Computed values

[HSE06+D3] D024 Pd3Hf: ΔEf = -1.1 eV/atom [measured: formation enthalpy = -354 kJ/mol]
[B3LYP] TiOBr (Pmmn) (remark: it relaxed far from the starting structure): local spin moment on Ti = 0.69 Bohr magnetons
[rVV10] Pb2O3 (P2_1/c): ΔEf = -1.1 eV/atom [measured: formation enthalpy = -491.7 kJ/mol, or -1.019 eV/atom (298 K)]
[hybrid DFT (HSE06)] Mo3Sb7 (Im-3m): local spin moment on Mo = 0.00 Bohr magnetons
[hybrid DFT (HSE06)] EuRu4Sb12 (Im-3): atomic volume = 24 Å³ per atom
[DFT (PBE)] Cs2In2Te6O16 (P-1): ΔEf = -1.3 eV/atom
[r2SCAN+D3] chalcopyrite CuAlS2 (I-42d): isotropic shear modulus = 38.2 GPa, isotropic Young's modulus = 101 GPa, isotropic Poisson's ratio = 0.317, C11 = 122 GPa, C12 = 73.8 GPa, C13 = 77.5 GPa
[AM05] hexagonal TaB2: lattice constant a = 3.086 Å, c-axis lattice parameter = 3.270 Å [measured: a = 3.088 Å (AlB2 type, X-ray diffraction)]
[vdW-DF3-opt2] lillianite Bi2Pb3S6: incompressibility = 54 GPa
[r2SCAN+rVV10] Cr2N (P-31m) (remark: in its own antiferromagnetic order): magnetic moment per atom = 0.0 μB/atom
[BEEF-vdW] O3-CoLiO2: C33 = 223 GPa, C44 = 55.1 GPa, C66 = 123 GPa
[r2SCAN+rVV10, corrected for spin-orbit coupling] double perovskite WCoBa2O6: computed band-gap energy = 1.0 eV [measured: optical gap = 2.32 eV (powder, surface photovoltage at room temperature)]
[revPBE+D3] BeI2 (I4_1/acd): computed band-gap energy = 3.8 eV
[DFT (PBE)] fluorite CeO2: atomic volume = 14 Å³ per atom [measured: volume = 13.18 Å³/atom (298 K, diffraction)]
[DFT (r2SCAN)] YNiAl (P-62m): atomic volume = 18 Å³ per atom
[HSE06+D3] monoclinic NaSbS2 (C2/c): atomic volume = 22 Å³ per atom [measured: NaSbS2 (P-1): volume = 23.95 Å³/atom (diffraction)]